DFT results

r2SCAN predicts that BaCaN4 [C2] (remark: without LO-TO splitting) has a highest phonon wavenumber at q = 0 (without LO–TO splitting) of 1610 cm⁻¹.

PBEsol gives BaSrBeAs2 [Cmc2_1] (remark: without LO-TO splitting) a highest phonon wavenumber at q = 0 (without LO–TO splitting) of 503 cm⁻¹.

MACE-MPA-0 (machine-learned potential) predicts that W4NiGaC2 [P-6m2] (remark: without LO-TO splitting) has a highest phonon wavenumber at q = 0 (without LO–TO splitting) of 433 cm⁻¹.

Measurements on LuH2 (Fm-3m) find a highest zone-centre phonon of 1200 cm⁻¹ (powder, Raman spectroscopy). r2SCAN predicts that fluorite-type LuH2 [Fm-3m] (remark: without LO-TO splitting) has a highest phonon wavenumber at q = 0 (without LO–TO splitting) of 1217 cm⁻¹.

HSE06 gives Zr2Si [I4/mcm] (+1.6% biaxial strain in the (001) plane) (remark: without LO-TO splitting) a highest phonon wavenumber at q = 0 (without LO–TO splitting) of 325 cm⁻¹.

PBEsol gives TiSi3C4 [Amm2] (biaxially strained by +2% in the (001) plane) (remark: without LO-TO splitting) a highest phonon wavenumber at q = 0 (without LO–TO splitting) of 784 cm⁻¹.

PBEsol gives MgCdHgZnS4 [Pm] (remark: without LO-TO splitting) a highest phonon wavenumber at q = 0 (without LO–TO splitting) of 350 cm⁻¹.

r2SCAN predicts that TiV2MoN4 [P3m1] (remark: without LO-TO splitting) has a highest phonon wavenumber at q = 0 (without LO–TO splitting) of 639 cm⁻¹.

PBEsol predicts that ScBi2SbS6 [P1] (under uniaxial strain of +1.2% in the [001] direction) (remark: without LO-TO splitting) has a highest phonon wavenumber at q = 0 (without LO–TO splitting) of 331 cm⁻¹.

MACE-MPA-0 (machine-learned potential) gives Sc2Te [P4/nmm] (remark: without LO-TO splitting) a highest phonon wavenumber at q = 0 (without LO–TO splitting) of 203 cm⁻¹.

PET-MAD-S 1.6 (machine-learned potential) gives IrRhPt10 [C2/m] (+1.5% biaxial strain in the (001) plane) (remark: without LO-TO splitting) a highest phonon wavenumber at q = 0 (without LO–TO splitting) of 190 cm⁻¹.

r2SCAN predicts that Cs4Sn3PbSb4 [P3m1] (biaxially strained by -1.6% in the (10-10) plane) (remark: without LO-TO splitting) has a highest phonon wavenumber at q = 0 (without LO–TO splitting) of 161 cm⁻¹.

HSE06 gives NbWGeC3 [P3m1] (remark: without LO-TO splitting) a highest phonon wavenumber at q = 0 (without LO–TO splitting) of 699 cm⁻¹.

r2SCAN gives Cd3BiClI2 [Pm] (remark: without LO-TO splitting) a highest phonon wavenumber at q = 0 (without LO–TO splitting) of 193 cm⁻¹.

BLYP+D3(BJ) gives CaBi2O6 [P-31m] (remark: doubtful: it relaxed to a cell whose proportions differ from the given one's by over 8%; without LO-TO splitting) a highest phonon wavenumber at q = 0 (without LO–TO splitting) of 528 cm⁻¹.

r2SCAN gives BaCaAu2P2 [P-3m1] (remark: without LO-TO splitting) a highest phonon wavenumber at q = 0 (without LO–TO splitting) of 212 cm⁻¹.

PET-OMAD-S (machine-learned potential) gives Mg4Zn4S5Se3 [R3m] (remark: without LO-TO splitting) a highest phonon wavenumber at q = 0 (without LO–TO splitting) of 389 cm⁻¹.

PBEsol gives NbSi2C3 [P63mc] (remark: without LO-TO splitting) a highest phonon wavenumber at q = 0 (without LO–TO splitting) of 801 cm⁻¹.

r2SCAN gives Cd6SeS3Te2 [C2] (remark: without LO-TO splitting) a highest phonon wavenumber at q = 0 (without LO–TO splitting) of 266 cm⁻¹.

PET-OMat-S (machine-learned potential) gives Mg3Y3PdSi2 [P-62m] (remark: without LO-TO splitting) a highest phonon wavenumber at q = 0 (without LO–TO splitting) of 295 cm⁻¹.

r2SCAN predicts that Ag2CdGeS4 [I-4] (remark: without LO-TO splitting) has a highest phonon wavenumber at q = 0 (without LO–TO splitting) of 366 cm⁻¹.

PBEsol predicts that BaAuGe2 [R-3m] (remark: without LO-TO splitting) has a highest phonon wavenumber at q = 0 (without LO–TO splitting) of 172 cm⁻¹.

Stillinger-Weber (force field) predicts that Cd3ZnTe3S [Pmm2] (under uniaxial strain of +2% in the [001] direction) (remark: without LO-TO splitting) has a highest phonon wavenumber at q = 0 (without LO–TO splitting) of 392 cm⁻¹.

In the lab, YInO3 (P63cm) shows a highest zone-centre phonon of 611 cm⁻¹ (powder, 295 K, Raman). r2SCAN+D3(BJ)-ATM predicts that orthorhombic YInO3 (remark: without LO-TO splitting) has a highest phonon wavenumber at q = 0 (without LO–TO splitting) of 635 cm⁻¹.

PBEsol predicts that Hf3TaP4 [P3m1] (remark: without LO-TO splitting) has a highest phonon wavenumber at q = 0 (without LO–TO splitting) of 417 cm⁻¹.

PBEsol gives K2SnCd2Te4 [C2/m] (remark: without LO-TO splitting) a highest phonon wavenumber at q = 0 (without LO–TO splitting) of 162 cm⁻¹.

MACE-MPA-0 (machine-learned potential) predicts that La3CuGe3 [Imm2] (remark: without LO-TO splitting) has a highest phonon wavenumber at q = 0 (without LO–TO splitting) of 212 cm⁻¹.

HSE06+D3 predicts that TeCl3 [Cm] (remark: without LO-TO splitting) has a highest phonon wavenumber at q = 0 (without LO–TO splitting) of 341 cm⁻¹.

PET-OMat-S (machine-learned potential) gives HfZr4 [I4/m] (remark: without LO-TO splitting) a highest phonon wavenumber at q = 0 (without LO–TO splitting) of 153 cm⁻¹.

r2SCAN gives AlBNAs [Pmm2] (with the lattice vectors of AlBNP) (remark: without LO-TO splitting) a highest phonon wavenumber at q = 0 (without LO–TO splitting) of 816 cm⁻¹.

r2SCAN gives K2PbZrTe4 [P2/m] (remark: without LO-TO splitting) a highest phonon wavenumber at q = 0 (without LO–TO splitting) of 165 cm⁻¹.

PET-OMAD-S (machine-learned potential) predicts that AlTaPt2 [Pmm2] (remark: without LO-TO splitting) has a highest phonon wavenumber at q = 0 (without LO–TO splitting) of 273 cm⁻¹.